{"formula": "ScInSiGeO7", "sg": "No. 1", "xc": "PBE", "formation energy [eV per atom]": -2.36}
{"formula": "Ti3C2F", "sg": "No. 115", "xc": "r2SCAN", "density of states within about 0.4 eV of the Fermi level [states/eV per atom]": 0.658, "shear modulus (Hill average) [GPa]": 70.31, "Young's modulus (Hill average) [GPa]": 184.9, "elastic constant C11 [GPa]": 382.6, "elastic constant C12 [GPa]": 76.94, "elastic constant C13 [GPa]": 71.83}
{"formula": "TiWMo2Al12", "sg": "P-1", "xc": "PET-OMat-S (machine-learned potential)", "remark": "doubtful: the cell and its end members may not have kept one structure", "energy of mixing from TiMoAl6 and WMoAl6 in the C2/m structure [meV/atom]": -7.624}
{"formula": "CsCd4As3", "sg": "No. 123", "case": "Ba atom occupying a Cs lattice site (BaCs), on 1 of 4 sublattice sites", "xc": "TPSS", "remark": "doubtful: it includes the strain energy of another functional's geometry", "substitution energy [eV]": -0.59}
{"formula": "delta-WN", "sg": "No. 187", "xc": "r2SCAN", "density of states at the Fermi level [states/eV per atom]": 0.484, "mean Fermi velocity [10⁵ m/s]": 7.397}
{"formula": "rock-salt CaO", "sg": "Fm-3m", "case": "(001) surface, 14.2 Å film", "xc": "HSE06@PBE", "calculated smallest direct gap [eV]": 4.332, "experiment": "bulk CaO (Fm-3m): smallest direct gap = 7.08 eV (assigned to Γ though others put the least direct gap at X, at an unstated temperature)"}
{"formula": "GaAs", "sg": "No. 156", "case": "Fe atom occupying a Ga lattice site (FeGa), on 1 of 18 sublattice sites", "xc": "PBEsol", "remark": "doubtful", "substitution energy [eV]": 1.84}
{"formula": "cubic diamond (C)", "case": "(110) surface plane, 7.5 Å film with H-terminated surfaces", "xc": "PBEsol", "surface energy relative to the bulk and H2 molecules [J/m²]": -0.818}
{"formula": "WTeO6", "sg": "No. 148", "case": "(10-10) surface plane, thickness t = 7.3 Å", "xc": "PBEsol", "calculated smallest direct gap [eV]": 1.047}
{"formula": "YNi2Ge2", "sg": "No. 139", "case": "(100) surface plane, thickness t = 6.1 Å", "xc": "PBE", "mean distance to the nearest neighbour [Å]": 2.448, "distance between the film's outermost nuclei [Å]": 4.431, "shortest distance between two atoms [Å]": 2.267}
{"formula": "alpha-Ga2O3", "sg": "R-3c", "xc": "PBEsol", "calculated band gap [eV]": 2.71, "experiment": "band gap = 5.1 eV (α, corundum)"}
{"formula": "LiGaS2", "sg": "No. 164", "case": "(10-10) surface plane, thickness t = 18.3 Å", "xc": "rSCAN", "remark": "doubtful: it includes the strain energy of another functional's geometry", "surface energy [J/m²]": 0.50}